| Formula | Symmetry | System | Theory | Remark | Result | experiment |
|---|---|---|---|---|---|---|
| Ag | R-3m | (11-20) surface, 5.7 Å film | r2SCAN | - | density of states within about 0.2 eV of the Fermi energy 0.351 states/eV per atom | - |
| orthorhombic Ta2NbRu9 | Cmmm | - | PET-OMat-S (machine-learned potential) | - | polycrystalline shear modulus in the Voigt-Reuss-Hill approximation 115.0 GPa; modulus of elasticity (Hill average) 299.9 GPa; Poisson's ratio (Hill) 0.304 | - |
| rhombohedral Sc2InGaO6 | R3 | - | SevenNet-l3i5 (machine-learned potential) | - | formation energy from the elements -2.58 eV atom⁻¹ | - |
| CsRbScTlCl6 | F-43m | - | LDA | doubtful: the cell and its end members may not have kept one structure | alloy formation enthalpy from the Fm-3m parent compounds Cs2ScTlCl6 and Rb2ScTlCl6 0.134 meV atom⁻¹ | - |
| ε-InSe | P-6m2 | - | HSE06@PBE | - | theoretical minimum direct band gap 0.929 eV | band gap 1.31 eV (4 K, near-band-edge photoluminescence peak) |
| greenockite (CdS) | - | (10-10) surface plane, t_film = 3.6 Å | PBE+D3(BJ) | doubtful: it includes the strain energy of another functional's geometry | surface formation energy 0.41 J m⁻² | - |
| AlBN2 | - | (010)-oriented film, thickness ≈ 10 Å, indices referred to the ordered cell | PBE | - | unit-cell parameter a 2.837 Å; lattice parameter b 4.580 Å; avg. NN distance rNN 1.664 Å; out-of-plane distance between the outermost atoms 8.184 Å | - |
| rhombohedral Zr5C2N3 | R-3m | hafnium-on-zirconium substitution (next to 6 N), with 20% hafnium | PBE | - | density of states within about 0.4 eV of the Fermi energy 0.249 states/eV per atom | - |
| (10-10)-oriented wurtzite GaN surface | - | t_film = 8.4 Å | HSE06@PBE | - | IP 6.53 eV | GaN (P63mc): ionisation energy 7.5 eV (p-type; sum of electron affinity and band gap) |
| trigonal HfSSe | P3m1 | neutral selenium-on-sulfur antisite, 27 atoms per supercell | PBE+D3(BJ) | - | theoretical largest spacing between adjacent energy levels near the Fermi level 0.494 eV; theoretical gap between the highest occupied and lowest unoccupied levels 0.494 eV | - |
| TaMoN2 | P-3m1 | - | LAK | - | density of states within about 0.4 eV of the Fermi energy 0.380 states/eV per atom | - |
| ZnGeBr6 | R3 | sheet, 1 layer | LDA | doubtful: it includes the strain energy of another functional's geometry | formation energy from the elements -0.84 eV atom⁻¹ | - |
| Ru2CoPtAl4 | P4/mmm | (110) surface, 8.4 Å film | r2SCAN | doubtful: it includes the strain energy of another functional's geometry | surface formation energy 2.12 J m⁻² | - |
| trigonal Mg3S2Se | P3m1 | - | LDA | - | unit-cell parameter a 4.023 Å; unit cell dimension c 9.869 Å | - |
| monoclinic InScN2 | Cm | - | PBE0 | - | theoretical bandgap 3.22 eV | - |
| orthorhombic YSc5N6 | Cmmm | - | r2SCAN | - | unit-cell parameter a 4.591 Å; lattice parameter b 13.72 Å; unit cell dimension c 4.590 Å; crystallographic density Dx 4.567 g/cc; avg. NN distance rNN 2.243 Å; closest atom–atom distance 2.184 Å | - |
| (010)-oriented monoclinic TaNbO5 surface | Cm | t_film = 5.8 Å | PBE | - | surface formation energy 0.61 J m⁻² | - |
| (001)-oriented MoSi2-type Hf2Cu surface | - | t_film = 11.2 Å | r2SCAN | doubtful: it includes the strain energy of another functional's geometry | surface formation energy 2.82 J m⁻² | - |
| MoReS4 | P-1 | Se substituting for S (site 3 of 4), 1 in 16 | PBE+D3(BJ) | - | substitution energy E_sub 0.43 eV | - |
| M-type LuTaO4 | - | niobium-on-tantalum substitution, 1 in every 4 substituted | HSE06@PBE | - | theoretical largest spacing between adjacent energy levels near the Fermi level 5.711 eV; theoretical gap between the highest occupied and lowest unoccupied levels 5.711 eV | - |
| monoclinic TeSe5 | C2 | - | PET-OMat-S+D3(BJ) (machine-learned potential) | - | K0 28 GPa | - |
| W2Mo3Si3 | Ibam | Bi substituting for Si (next to 4 Mo, 2 Si and 4 W), 8.33% Bi | PBE | - | density of states within about 0.4 eV of the Fermi energy 0.624 states/eV per atom | - |
| melonite (NiTe2) | - | - | LDA | - | density of states within about 0.2 eV of the Fermi energy 0.533 states/eV per atom; Fermi velocity averaged over the Fermi surface 6.095 10⁵ m/s | - |
| orthorhombic ZnHgSSe | Pmm2 | copper-on-mercury substitution, 1 in every 8 substituted | r2SCAN | - | theoretical largest spacing between adjacent energy levels near the Fermi level 0.529 eV; theoretical gap between the highest occupied and lowest unoccupied levels 0.000 eV | - |
| ZnSnO3 | C2/m | - | PBE | - | K0 118 GPa | - |
| 3R graphite (C) | - | atomically thin sheet, N = 2 layers | rev-vdW-DF2 | - | avg. NN distance rNN 1.423 Å | - |
| cubic SrPbNb2O6 | Fm-3m | - | AM05 | - | density of states within about 0.4 eV of the Fermi energy 0.314 states/eV per atom | - |
| rhombohedral VTaC2 | R-3m | - | PBE | - | density of states within about 0.2 eV of the Fermi energy 0.413 states/eV per atom; Fermi velocity averaged over the Fermi surface 4.857 10⁵ m/s | - |
| (100)-oriented orthorhombic WMo2 surface | Fmmm | t_film = 4.7 Å | PBEsol | - | work function 4.17 eV | - |
| zinc-blende InN | - | neutral missing nitrogen atom, 32-atom host supercell, N-rich regime | PBE | doubtful: it includes the strain energy of another functional's geometry | formation energy E_f 1.39 eV | - |
| CsLiMoO4 | F-43m | - | PBEsol | - | unit-cell parameter a 8.406 Å | - |
| Mg2GeSiN4 | Pc | neutral Mg vacancy (site 2 of 2), 32-atom cell | PBE | - | average outward displacement of the defect's nearest neighbors 0.184 Å; maximum atomic displacement in the host lattice 0.258 Å | - |